Computed values

crystal & symmetry & system & experiment & method & result \\
\hline
Ca3Ni5Ga & C2/c & - & - & DFT-r2SCAN & formation energy per atom -0.2 eV/atom \\
AgInSe2 & R-3m & - & AgInSe2 (I-42d): formation enthalpy -241.8 kJ/mol & r²SCAN+rVV10 & formation energy per atom -0.5 eV/atom \\
simmonsite Na$_2$LiAlF$_6$ & - & - & - & DFT-r2SCAN & ε$_{elec}$ from r2SCAN 1.91 \\
Ca$_6$YIr$_2$ & C2/c & - & - & DFT-r2SCAN & density 4.26 g/cc; energy relative to competing phases -6 meV per atom; cohesive energy (E$_{coh}$) 3.80 eV/atom; DOS at the Fermi level 0.56 per eV per atom \\
Fe$_6$Ge$_2$P & P$\bar{6}$2m & - & - & DFT-r2SCAN & average volume per atom 12 Å³ per atom \\
RbLi3SiO4 & P-1 & - & - & DFT-r2SCAN & density 3.08 g/cc; energy relative to competing phases 48 meV per atom; cohesive energy (E$_{coh}$) 4.82 eV/atom \\
Be$_7$B$_{11}$ & C222 & - & - & DFT-PBE & formation energy per atom 0.0 eV/atom \\
Ca$_3$Br$_2$F$_4$ & I4/mmm & - & - & DFT-HSE06 & calculated smallest direct band-gap energy E$_g$,dir 6.35 eV; density 3.40 g/cc; energy relative to competing phases 1 meV per atom \\
SrCu2Sn2 & I4/mmm & - & - & DFT-r2SCAN & formation energy per atom -0.3 eV/atom \\
magnesium metaborate (MgB$_2$O$_4$) & P2$_1$/c & - & - & DFT-HSE06 & calculated bandgap 6.5 eV \\
Mn$_4$TaS$_8$ & R3m & double counting: fixed, kelvin: 600 & - & PBEsol+DMFT at 600 K with a fixed double counting & percentage of magnetic-ion-derived states at the poorer edge of the DMFT gap E$_g$, reported as 0 if E$_g$ is zero or set by a wide band 0.0 %; average long-lived magnetic moment of the Mn atoms from DMFT 3.9 μB \\
CdMnSe2 & I-42d & - & - & r²SCAN+rVV10 & calculated smallest direct band-gap energy E$_g$,dir 1.81 eV \\
ScIrGe$_2$ & Pnma & - & - & DFT-r2SCAN & formation energy per atom -0.7 eV/atom \\
alpha-potassium carbonate & - & - & K2CO3 (P21/c): formation enthalpy -1150.2 kJ/mol (powder, 298.15 K, solution calorimetry) & DFT-r2SCAN & formation energy per atom -1.9 eV/atom \\
ThTiI$_6$ & R3 & - & - & DFT-PBEsol & frontier d-electron bandwidth W 0.31 eV; maximum hopping amplitude t$_{max}$ of the frontier d bands 0.036 eV; frontier d-level spread 0.02 eV \\
iron(II) phosphite (FeHPO$_3$) & Cmc2$_1$ & - & - & r²SCAN+U & density 3.26 g/cc; energy relative to competing phases 4 meV per atom \\
VCoP & Pnma & no spin & - & DFT-r2SCAN & density 6.97 g/cc; cohesive energy (E$_{coh}$) 5.07 eV/atom; DOS at the Fermi level 0.833 per eV per atom \\
HgTi4WF4 & Cm & - & - & r²SCAN+rVV10 & calculated bandgap 0.0 eV \\
rubidium lead bromide (RbPbBr$_3$) & Pnma & - & - & r²SCAN+rVV10 & formation energy per atom -1.4 eV/atom \\
Cu$_2$FeS$_6$ & Pnnm & - & - & DFT-PBE & K$_0$ 91 GPa \\
Ba2MnTcO6 & P63mc & - & - & DFT-r2SCAN & density 6.52 g/cc; energy relative to competing phases 18 meV per atom; cohesive energy (E$_{coh}$) 5.56 eV/atom \\
Ba$_2$SbCl & Pnma & - & - & r²SCAN+rVV10 & formation energy per atom -1.9 eV/atom \\
RbPH$_2$ & P2$_1$/m & - & - & DFT-r2SCAN & formation energy per atom -0.4 eV/atom \\
GdMg7 & Im-3m & - & - & DFT-PBE & K$_0$ 36 GPa \\
SrBiF$_7$ & P2$_1$ & - & - & DFT-r2SCAN & calculated bandgap 1.8 eV \\
Mn$_4$Br$_5$Cl$_5$ & Cm & - & - & r²SCAN+rVV10 & average volume per atom 25 Å³ per atom \\
Cs$_2$CrF$_6$ & Fm$\bar{3}$m & - & volume 20.40 Å³/atom (diffraction) & r²SCAN+U & average volume per atom 20 Å³ per atom \\
HgCdO$_2$ & C2/m & - & - & HSE06+D3 & net magnetic moment μ 0.0 μB per atom \\
KRuO$_3$ & Cmcm & - & - & DFT-r2SCAN & density 4.67 g/cc; cohesive energy (E$_{coh}$) 4.46 eV/atom \\
PbBiSbTe$_4$ & R$\bar{3}$m & - & - & HSE06 with spin-orbit coupling & minimum direct gap minus fundamental gap from HSE06 with spin-orbit coupling 0.00 eV; SOC-induced band gap narrowing (HSE06) 0.77 eV \\
Rb$_2$K$_2$V$_2$O$_7$ & C2/m & - & - & DFT-HSE06 & calculated bandgap 5.1 eV \\
barium hexafluorohafnate (BaHfF$_6$) & Cmme & - & - & PBE0 & net magnetic moment μ 0.0 μB per atom \\